DFT results

When rubidium sodium gallium phosphide (RbNa8Ga3P6) (space group Pnma, no. 62) is calculated with r²SCAN, the V/N is 23.5 Å³ per atom. When it is measured, the volume is 23.76 Å³/atom (200 K, diffraction).

We ran a calculation of effective masses (r2SCAN on HSE06's structure, without spin-orbit coupling) on lithium aluminum silicide (LiAlSi) (space group F-43m, no. 216) and found that its average effective mass of holes is 0.25 m_0, its electron DOS mass is 0.65 m_0, its electron effective mass in the lightest direction is 0.27 m_0, its m*_e along the heaviest axis is 0.27 m_0, its energy separation to the next conduction band at the CBM is 0.87 eV and its DOS effective mass m_d* for holes is 1.11 m_0.

When Ti2SiAs3 (space group P-4m2, no. 115) is calculated with GGA-PBE, the ΔE_f is -0.62 eV/atom.

When cesium gold fluoride (CsAu2F7) (space group P1, no. 1) is calculated with at 0 K, r2SCAN, the largest linear electro-optic coefficient at constant strain is 3.54 pm/V, the highest clamped EO figure of merit n³r is 12.7 pm/V and the clamped (n³r/ε)_max with ε along the field is 3.24 pm/V.

When Ra3BaPt2 (space group R3m) (wavelength: 633, thickness: 10) is calculated with r²SCAN, the lowest plasma energy ħω_p over all polarisations is 2.54 eV, the intermediate-to-maximum principal plasma frequency ratio is 0.99, the R at 633 nm is 41 %, the plasmonic figure of merit −ε′/ε″ at 633 nm is 0.21, the L* colour parameter is 65 and the color coordinate a* is 2.

When the Pd-Pt-Tl compound Pd2PtTl3 (space group Cmmm, no. 65) is calculated with r²SCAN, the charge-current spin polarization P_j (majority spin positive) is 0.0 %.

When potassium disulfate (K2S2O7) (space group C2/m, no. 12) is calculated with an independent-particle absorption spectrum (r2SCAN, shifted to HSE06's gap) (remark: by direct transitions alone, 0.56 eV above the indirect gap), the optical absorption edge taken at α = 1 μm⁻¹ is 7.58 eV.

We ran r2SCAN+rVV10 on HfBCl (space group Cmcm, no. 63) and found that its crystallographic density D_x is 7.58 g cm⁻³, its cohesive energy is 6.10 eV/atom and its density of states at the Fermi level is 0.162 per eV per atom.

We ran r²SCAN on the Lu-Pd-Au compound LuPd2Au (space group I4/mmm, no. 139) and found that its r2SCAN electron-phonon resistivity at 300 K in the lowest-resistivity direction is 7.09 μΩ-cm.

When BaSn(BO3)2 (space group R-3) is calculated with r²SCAN, the ion-clamped dielectric constant is 3.04, the lowest optical phonon frequency at Γ is 94 cm⁻¹ and the max. Gamma-point phonon frequency (incl. LO/TO splitting) is 1383 cm⁻¹.

When rubidium zirconate (Rb2ZrO3) (space group C2/m, no. 12) is calculated with r²SCAN, the electron effective mass is 0.72 m_0.

When AgHoTe2 (space group P-421m) is calculated with r2SCAN+rVV10 (remark: 4f moments left out), the magnetic moment is 0.00 Bohr magnetons per atom.